First-principles data

KSbS₂ in R3̄m
functional: TPSS
remark: doubtful
directionally averaged hole effective mass (harmonic mean): 1.408 mₑ

beta-NaS, +1% axial strain along [0001] at fixed cross-section
functional: GGA-PBE
remark: doubtful
εs: 8.3

LaAlO3 in P3m1
functional: GGA-PBE
remark: doubtful: it includes the strain energy of another functional's geometry
E_f: -2.64 eV/atom
lab value: LaAlO3 (perovskite, R-3c): formation enthalpy = -1801.6 kJ/mol (298 K)

KScTi₂O₆ in Amm2
functional: MACE-MPA-0 (machine-learned potential)
average volume per atom: 12.3 A^3/atom

PbGe in F4̄3m
functional: r2SCAN meta-GGA
electronic density of states near the Fermi level (within about 0.2 eV): 0.139 states/eV per atom

Cu₆Hg₃As₄S₁₂ in R3, -2% uniaxial deformation along [0001]
functional: GGA-PBEsol
average volume per atom: 19.7 A^3/atom
lab value: unstrained Cu6Hg3As4S12 (R3): volume = 20.31 Å³/atom (diffraction)

Y₂ScInN₄ in P2/m, -1.6% (001) biaxial strain
functional: PET-OMat-S (machine-learned potential)
average volume per atom: 13.2 A^3/atom

FeNi in Pm-3m
functional: DFT-LDA
electronic density of states near the Fermi level (within about 0.2 eV): 1.564 states/eV per atom
degree of spin polarisation around EF: -83.57 %
maximum spin magnetic moment on a single atom: 2.531 μ_B
lab value: Fe0.5Ni0.5 (alloy, Fm-3m): ordered moment = 2.6 μB (for Fe, neutron diffraction and magnetometry)

IrNiGe2 in Pmc21
functional: PET-OMat-S (machine-learned potential)
remark: without LO-TO splitting
top zone-centre optical mode: 259 1/cm

CdPbAs2 in P-4m2
functional: GGA-PBE
average volume per atom: 31.2 A^3/atom

cubic PbZrO₃ in Pm3̄m
functional: GGA-PBEsol
arithmetic mean of the Voigt and Reuss shear moduli: 82.29 GPa
Young's modulus (Voigt–Reuss–Hill average): 212.6 GPa
single-crystal elastic constant C11: 327.3 GPa
single-crystal elastic constant C12: 91.26 GPa
single-crystal elastic constant C44: 64.42 GPa
lab value: C11 = 212 GPa (cubic perovskite, single crystal, paraelectric phase, 151 K above Tc, slightly clamped, Brillouin light scattering), C44 = 71.3 GPa (cubic perovskite, single crystal, paraelectric phase, about 151 K above the antiferroelectric transition, Brillouin light scattering)

BaPbZr₂O₆ in P4/mmm
functional: revPBE
calculated lowest direct bandgap: 3.410 eV